Calculated properties

* AuAg3 (P63/mmc): MACE-MPA-0 (machine-learned potential) formation energy -0.04 eV per atom
* Pb9Cd3SeS5Te6 (Cm): DFT (r2SCAN) mean distance from Se to its 6 nearest neighbours 3.074 Å, mean distance from S to its 6 nearest neighbours 3.012 Å
* spinel Ga2ZnO4 (Fd-3m), copper atom occupying a zinc lattice site, 1 out of 4: DFT-PBEsol lattice constant a 8.338 Å, mean distance from the doped site to its 4 nearest neighbours 1.968 Å, change in volume per atom -0.049 %
* SnZnPAs (010) (Cc), film thickness 12.3 Å: DFT-PBE mean distance to the nearest neighbour 2.447 Å, distance between the film's outermost nuclei 10.77 Å, shortest distance between two atoms 2.347 Å
* SiGeO4 (P21), (100) surface, 4.4 Å film: DFT-PBE mean distance to the nearest neighbour 1.670 Å, distance between the film's outermost nuclei 2.516 Å, shortest distance between two atoms 1.631 Å
* BiTlTe2 (10-10) (R-3m), film thickness 5.3 Å: RPBE (remark: doubtful: the gap is so narrow that the bands may be crossed or inverted) calculated smallest direct gap 0.127 eV
* Bi2Te3 (R-3m), sheet, 2-layer-thick film: PBE+D3 electron affinity 4.60 eV [observed: Bi2Te3 (R-3m): electron affinity = 5.2 eV]
* NbNO (I41md), (100) surface, 7.8 Å film: DFT-PBEsol mean distance to the nearest neighbour 1.914 Å, distance between the film's outermost nuclei 6.204 Å, shortest distance between two atoms 1.849 Å
* InAl5Y2N8 (R-3m): PET-OMAD-S+D3(BJ) (machine-learned potential) elastic constant C44 128.0 GPa, highest zone-centre vibration of the computed cell 727.9 cm⁻¹, Poisson's ratio (Hill average) 0.222, longitudinal speed of sound in a polycrystal 8.546 km/s, transverse speed of sound in a polycrystal 5.106 km/s, elastic Debye temperature 779.6 K
* SnNiAuIn (P3m1): PET-OMat-S (machine-learned potential) lowest optical phonon at the zone centre (negative if imaginary) 91.51 cm⁻¹
* MnP-type CrP (Pnma): DFT-PBE lattice constant a 5.338 Å, lattice constant b 3.067 Å, lattice constant c 5.947 Å, density 5.660 g/cm³, mean distance to the nearest neighbour 2.305 Å, shortest distance between two atoms 2.305 Å [observed: a = 5.36, b = 3.11, c = 6.02 Å (on the paper's own axes), density = 5.49 g/cm³ (X-ray)]
* SnGe4Si (100) (Imm2), H-passivated thin film, t = 4.1 Å: DFT-PBEsol surface energy relative to the bulk and H2 molecules 0.325 J/m²
* AlIn2P2As (Imm2), neutral aluminum-site vacancy, 30 atoms per supercell, pure elements as reference: DFT-PBE formation energy 4.40 eV
* Ga2NP (11-20) (P3m1), film thickness 5.3 Å: PBE+D3(BJ) electron affinity 4.43 eV
* ZnCdTe2 (R3m), neutral zinc-site vacancy, 28 atoms per supercell, pure elements as reference: PET-OMat-S (machine-learned potential) formation energy 2.18 eV
* CoAg (P-6m2): EAM (force field) shear modulus (Hill average) 45.85 GPa, Young's modulus (Hill average) 124.3 GPa, elastic constant C11 225.9 GPa, elastic constant C12 130.1 GPa, elastic constant C13 95.94 GPa, elastic constant C33 202.2 GPa
* Al3Ir (010) (C2/m), film thickness 8.7 Å: DFT-PBEsol work function 4.40 eV
* HfSi4C5 (100) (I-4), film thickness 3.5 Å: DFT-PBE (remark: doubtful: it includes the strain energy of another functional's geometry) surface energy 2.57 J/m²
* Ge3Si3N8 (P-6), oxygen atom occupying a nitrogen lattice site (next to 2 Ge and 1 Si), 1 out of 16: DFT-PBEsol lattice constant a 7.906 Å, lattice constant c 2.994 Å, mean distance from the doped site to its 3 nearest neighbours 1.881 Å, change in volume per atom 1.427 %
* VTaO5 (100) (Pmn21), film thickness 7.5 Å: DFT-PBE electron affinity 4.83 eV
* SnPb2S3 (I4/mmm), (110) surface, 8.9 Å film: DFT-PBE mean distance to the nearest neighbour 2.866 Å, distance between the film's outermost nuclei 5.801 Å, shortest distance between two atoms 2.807 Å
* GaInPAs (11-20) (R3m), film thickness 4.1 Å: HSE06@PBE ionization potential 5.74 eV
* TaP (P-6m2): PET-OMat-S (machine-learned potential) formation energy -0.92 eV per atom
* NiPt5V2Si8 (Pm): DFT-PBEsol formation energy -0.60 eV per atom
* Rh2O3(III)-type In2O3: DFT (r2SCAN) lattice constant a 5.515 Å, lattice constant b 5.700 Å, lattice constant c 15.95 Å
* Mo3Zr3Si2 (R32), zinc atom occupying a silicon lattice site, -2% (0001) biaxial strain ({111} of the parent cubic lattice), 25% Zn-doped: DFT-PBEsol density of states within about 0.4 eV of the Fermi level 0.981 states/eV per atom
* GaCoHf (10-10) (P-62m), film thickness 11.9 Å: DFT (LDA) work function 4.00 eV
* Sn2Nb (Fddd): DFT-PBEsol density of states within about 0.4 eV of the Fermi level 0.525 states/eV per atom
* AlGa2N3 (11-20) (P3m1), film thickness 9.5 Å: PBE0@PBE calculated band gap 3.85 eV [observed: AlGa2N3 (alloy, P63mc): band gap = 4.09 eV (film, photoluminescence peak)]
* Al2SeS (P-3m1), sheet, 3-layer-thick film: HSE06@PBE calculated smallest direct gap 3.247 eV
* Ca3SiO (Imma): PBE+D3(BJ) volume 20.6 Å³ per atom [observed: Ca3SiO (Pnma): volume = 20.98 Å³/atom (diffraction)]
* RuIn8P6As3 (Cm), two dopants in close proximity: SevenNet-0 (machine-learned potential) interaction energy of the pair (negative for attraction) 0.078 eV